Calculated properties

CdSe (I4/m, No. 87)
functional: PBEsol+D3
remark: without LO-TO splitting
highest zone-center phonon frequency: 238 cm-1

Ti2In2N (R-3m, No. 166)
functional: r²SCAN+SOC
density of states within about 0.2 eV of the Fermi level: 0.534 states/eV per atom

HfCrSi2C4 (P3m1)
functional: r2SCAN
density: 5.848 g/cm³
mean distance to the nearest neighbour: 1.928 Å
lattice constant a: 3.217 Å
lattice constant c: 10.61 Å
mean distance from the Cr site to its 4 nearest neighbours: 1.952 Å

Be2SeTe (I-42d), +2.25% biaxial strain in the (100) plane
functional: r²SCAN+D3(BJ)
energy relative to the unstrained cell: 7.539 meV/atom
mean in-plane stress, positive in tension: 2.673 GPa

Ti3Fe6In2Ga (Immm, No. 71)
functional: LDA
remark: doubtful: it includes the strain energy of another functional's geometry
formation energy: -0.30 eV/atom

beta-Sn, under uniaxial strain of -3.6% in the [100] direction, other dimensions fixed
functional: PET-OMat-S (machine-learned potential)
lowest optical phonon at the zone centre (negative if imaginary): 58.35 cm⁻¹

MgSiO3 (C2/m, No. 12), (001) in-plane biaxial strain of +0.8%
functional: PBEsol
volume: 10.2 Å³/atom
expt.: unstrained MgSiO3 (Pbca): volume = 10.42 Å³/atom (diffraction)

Sn3GeS2Se6 (P3m1, No. 156), (0001) in-plane biaxial strain of +0.8%
functional: r²SCAN+D3(BJ)
remark: without LO-TO splitting
highest zone-center phonon frequency: 327 cm-1

IrSi2 (I4/mcm, No. 140)
functional: PET-OMat-S (machine-learned potential)
volume: 14.5 Å³/atom

TiPdRhGa (I-4m2, No. 119)
functional: AM05
formation energy: -0.80 eV/atom

MoSn2 (I4/mcm)
functional: PET-OMat-S (machine-learned potential)
shear modulus (Hill average): 74.52 GPa
Young's modulus (Hill average): 184.0 GPa
elastic constant C11: 212.8 GPa
elastic constant C12: 62.58 GPa
elastic constant C13: 53.55 GPa
elastic constant C33: 280.2 GPa

TiNi4 (I4/m, No. 87)
functional: r2SCAN
density of states within about 0.2 eV of the Fermi level: 1.240 states/eV per atom

Ti2Pt2Au2InAl (P-4m2, No. 115)
functional: r2SCAN
density of states within about 0.2 eV of the Fermi level: 0.540 states/eV per atom

WC-type TaC, +1.12% [11-20]/[1-100] shear strain
functional: MGGAC
calculated band gap: 0.00 eV

Ca3Ta2O8 (R-3m, No. 166)
functional: PBEsol
static dielectric constant: 35.6

ScAl2N3 (Imm2, No. 44)
functional: vdW-DF-C09
formation energy: -1.80 eV/atom

Ga6P2As3Sb (P-4m2, No. 115), (001) in-plane biaxial strain of +2%
functional: LDA
calculated band gap: 0.21 eV

Zr2BS (P63/mmc)
functional: PBEsol
resistivity from phonons at 300 K (in the basal plane): 24.77 μΩ cm
resistivity from phonons at 300 K (along c): 90.70 μΩ cm
electron-phonon coupling constant λ: 0.462
electrons' mean free path at 300 K: 4.699 nm

SbS2 (C2, No. 5)
functional: optB88-vdW
volume: 24.2 Å³/atom

EuLaPd2Sb2 (P-3m1, No. 164)
functional: LDA
net magnetic moment: 1.11 μB/atom

CsKNb2O6 (R3m, No. 160)
functional: r2SCAN
formation energy: -2.64 eV/atom

NbMo2Se2Te4 (P3m1, No. 156), external pressure of 1.5 GPa
functional: r²SCAN+rVV10
density of states within about 0.2 eV of the Fermi level: 0.460 states/eV per atom

Ti4IrPt3Ge4 (P-43m)
functional: r2SCAN
calculated band gap: 0.00 eV

ordered In0.5Ga0.5N (R3m, No. 160), external pressure of 16 GPa
functional: HSE06
calculated smallest direct gap: 1.593 eV
expt.: In0.5Ga0.5N (alloy, wurtzite, P63mc): band gap = 1.75 eV (film, 295 K, optical absorption)